{"formula": "CaCo3Pd4O12", "sg": "Im-3", "xc": "HSE06", "magnitude of the largest Co magnetic moment within atomic spheres [μB]": 2.42}
{"formula": "chromium dioxide", "sg": "Pnma", "xc": "HSE06", "magnitude of the largest Cr magnetic moment within atomic spheres [μB]": 1.79, "magnitude of the largest O magnetic moment within atomic spheres [μB]": 0.11}
{"formula": "TlTi2Cl8", "sg": "P-1", "xc": "HSE06", "magnitude of the largest Ti magnetic moment within atomic spheres [μB]": 0.73}
{"formula": "strontium diazenide", "sg": "C2/c", "xc": "HSE06", "magnitude of the largest N magnetic moment within atomic spheres [μB]": 0.28}
{"formula": "Li4FeAsO6", "sg": "C2", "xc": "HSE06", "magnitude of the largest Fe magnetic moment within atomic spheres [μB]": 4.02, "magnitude of the largest O magnetic moment within atomic spheres [μB]": 0.10}
{"formula": "NH4Cu(HSeO3)2Cl", "sg": "Pnma", "xc": "HSE06", "magnitude of the largest Cu magnetic moment within atomic spheres [μB]": 0.76}
{"formula": "Mg11Mn2O13", "sg": "Immm", "xc": "HSE06", "magnitude of the largest Mn magnetic moment within atomic spheres [μB]": 4.16}
{"formula": "CaNi2Fe(PO4)3", "sg": "Imma", "xc": "HSE06", "magnitude of the largest Fe magnetic moment within atomic spheres [μB]": 4.06, "magnitude of the largest Ni magnetic moment within atomic spheres [μB]": 1.73}
{"formula": "AuSb2H4F16", "sg": "P-1", "xc": "HSE06", "magnitude of the largest Au magnetic moment within atomic spheres [μB]": 0.65}
{"formula": "CoGaAsO", "sg": "P4/nmm", "xc": "HSE06", "magnitude of the largest Co magnetic moment within atomic spheres [μB]": 1.56, "magnitude of the largest As magnetic moment within atomic spheres [μB]": 0.15}
{"formula": "trirutile cobalt antimonate", "expt.": "ordered moment 3.3 μB (powder, for Co, neutron diffraction)", "xc": "HSE06", "magnitude of the largest Co magnetic moment within atomic spheres [μB]": 2.63}
{"formula": "Mg2MnNb2O8", "sg": "C2/c", "xc": "HSE06", "magnitude of the largest Mn magnetic moment within atomic spheres [μB]": 4.22}
{"formula": "CeSm3N4", "sg": "Cmmm", "xc": "HSE06", "remark": "4f moments left out", "magnitude of the largest Ce magnetic moment within atomic spheres [μB]": 0.78}
{"formula": "Cs2PbCrBr6", "sg": "I4/mmm", "xc": "HSE06", "magnitude of the largest Cr magnetic moment within atomic spheres [μB]": 3.54}
{"formula": "Pb2IrBr8", "sg": "P-1", "xc": "HSE06", "magnitude of the largest Ir magnetic moment within atomic spheres [μB]": 0.46}
{"formula": "BaSrLaWO6", "sg": "P-1", "xc": "HSE06", "magnitude of the largest W magnetic moment within atomic spheres [μB]": 0.42}